| Compound | Space group | System | lab value | Functional | Result |
|---|---|---|---|---|---|
| tetragonal CdPbS2 | #123 | - | - | DFT-PBE | volume 22 Å³/atom |
| B2 AlNi | - | fixed AlCu cell | - | DFT-PBEsol | net magnetic moment 0.0 μB/atom |
| tetragonal LiAlI4 | #109 | - | - | PBE0@PBE | computed band gap 2.9 eV |
| TaVSe5 | I4mm | - | - | DFT-PBEsol | density of states within about 0.2 eV of the Fermi level 0.662 states/eV per atom; spin polarisation near the Fermi level 2.59 %; largest spin moment on one atom 0.085 μB |
| orthorhombic Bi2Se3 | #62 | -1.6% (010) biaxial strain | unstrained Bi2Se3 (Pnma): volume = 28.11 Å³/atom (diffraction) | GFN1-xTB (tight binding) | volume 25 Å³/atom |
| trigonal ordered RuNiSi0.5Ge0.5 | #156 | - | - | DFT-PBE | density 9.242 g/cm³; mean distance to the nearest neighbour 2.446 Å; lattice constant a 4.108 Å; lattice constant c 5.167 Å; mean distance from the Ru site to its first shell of neighbours 2.674 Å |
| rhombohedral PtCoOSe | #160 | under uniaxial strain of +2.25% in the [1-100] direction | - | DFT (r2SCAN) | mean Fermi velocity 4.276 10⁵ m/s |
| tetragonal Pb2TiNbO6 | #123 | - | - | SevenNet-l3i5 (machine-learned potential) | bulk modulus 161 GPa |
| TaS2 | - | isolated sheet, in-plane ε_xx = ε_yy = +2% | - | MACE-MPA-0 (machine-learned potential) | energy relative to the unstrained cell 9.299 meV/atom; mean in-plane stress, positive in tension 2.141 N/m |
| orthorhombic Ge4C | #74 | - | - | PET-MAD-S 1.6 (machine-learned potential) | lowest optical phonon at the zone centre (negative if imaginary) -605.8 cm⁻¹ |
| tetragonal BaCdSb2 | #139 | - | - | DFT-PBE | formation energy -0.6 eV/atom |
| cubic Co | #225 | - | volume = 11.13 Å³/atom (291 K, diffraction) | optB86b-vdW | volume 11 Å³/atom |